{"compound": "B20 PdGa", "method": "optB88-vdW", "average volume per atom [Å³ per atom]": 15, "experiment": "volume = 14.68 Å³/atom (295 K, diffraction)"}
{"compound": "cubic perovskite rubidium cobalt fluoride", "method": "rVV10", "average volume per atom [Å³ per atom]": 14}
{"compound": "barium nickel fluoride", "space_group": "Cmc2_1, #36", "method": "revPBE+D3", "average volume per atom [Å³ per atom]": 15, "experiment": "volume = 14.59 Å³/atom (296 K, diffraction)"}
{"compound": "cesium", "space_group": "Fm-3m, #225", "method": "r2SCAN+rVV10", "average volume per atom [Å³ per atom]": 118, "experiment": "Cs (Im-3m): volume = 110.45 Å³/atom (5 K, diffraction)"}
{"compound": "L21 Ni2HfGa", "method": "vdW-DF2", "average volume per atom [Å³ per atom]": 15, "experiment": "volume = 13.81 Å³/atom (diffraction)"}
{"compound": "tetragonal Mn2B", "space_group": "I4/mcm", "method": "HSEsol", "average volume per atom [Å³ per atom]": 11, "experiment": "volume = 9.29 Å³/atom (diffraction)"}
{"compound": "NaCl-type strontium sulfide", "method": "SCAN", "average volume per atom [Å³ per atom]": 27, "experiment": "volume = 27.14 Å³/atom (diffraction)"}
{"compound": "Tl2TeI6", "space_group": "P2_1/c, #14", "method": "r2SCAN0", "average volume per atom [Å³ per atom]": 42, "experiment": "volume = 40.12 Å³/atom (diffraction)"}
{"compound": "FeGe(OH)6", "space_group": "P1, #1", "method": "vdW-DF2", "average volume per atom [Å³ per atom]": 8}
{"compound": "aluminum chloride", "space_group": "C2/m, #12", "method": "RPBE", "average volume per atom [Å³ per atom]": 29, "experiment": "volume = 22.09 Å³/atom (diffraction)"}
{"compound": "Tl3CuNb2Se12", "space_group": "P2_1/c, #14", "method": "r2SCAN", "average volume per atom [Å³ per atom]": 28, "experiment": "volume = 26.09 Å³/atom (175 K, diffraction)"}
{"compound": "Ni2NbSn", "space_group": "Fm-3m", "method": "optB88-vdW", "average volume per atom [Å³ per atom]": 15, "experiment": "volume = 14.58 Å³/atom (diffraction)"}
{"compound": "cesium hydroxide", "space_group": "Cmc2_1, #36", "method": "HSE06", "average volume per atom [Å³ per atom]": 19}
{"compound": "cubic BaTiO3", "space_group": "Pm-3m", "method": "BLYP", "average volume per atom [Å³ per atom]": 13, "experiment": "volume = 12.86 Å³/atom (diffraction)"}
{"compound": "rock-salt barium telluride", "space_group": "Fm-3m, #225", "method": "LAK", "average volume per atom [Å³ per atom]": 46, "experiment": "volume = 42.62 Å³/atom (diffraction)"}
{"compound": "MnP-type PtGe", "space_group": "Pnma", "method": "r2SCAN+D4", "average volume per atom [Å³ per atom]": 16, "experiment": "volume = 16.14 Å³/atom (diffraction)"}
{"compound": "Tl2Cd2(SO4)3", "space_group": "P213", "method": "AM05", "average volume per atom [Å³ per atom]": 15, "experiment": "volume = 14.69 Å³/atom (diffraction)"}
{"compound": "K2Zn(CN)4", "space_group": "Fd-3m", "method": "optB86b-vdW", "average volume per atom [Å³ per atom]": 22, "experiment": "volume = 22.41 Å³/atom (diffraction)"}
{"compound": "TlCuSe2", "space_group": "I-42d", "method": "r2SCAN", "average volume per atom [Å³ per atom]": 26, "experiment": "volume = 24.81 Å³/atom (diffraction)"}
{"compound": "α-bismuth oxide", "method": "r2SCAN+D3", "average volume per atom [Å³ per atom]": 16, "experiment": "volume = 16.51 Å³/atom (diffraction)"}
{"compound": "spinel Yb2CdS4", "method": "revTPSS", "average volume per atom [Å³ per atom]": 25, "experiment": "volume = 24.24 Å³/atom (diffraction)"}
{"compound": "NaBaP3O9", "space_group": "P2_12_12_1, #19", "method": "rVV10", "average volume per atom [Å³ per atom]": 14, "experiment": "volume = 14.02 Å³/atom (diffraction)"}
{"compound": "CeCo3B2", "space_group": "P6/mmm, #191", "method": "B3LYP", "average volume per atom [Å³ per atom]": 12, "experiment": "volume = 11.23 Å³/atom (diffraction)"}
{"compound": "sulvanite Cu3VS4", "space_group": "P-43m", "method": "SCAN", "average volume per atom [Å³ per atom]": 19, "experiment": "volume = 19.59 Å³/atom (diffraction)"}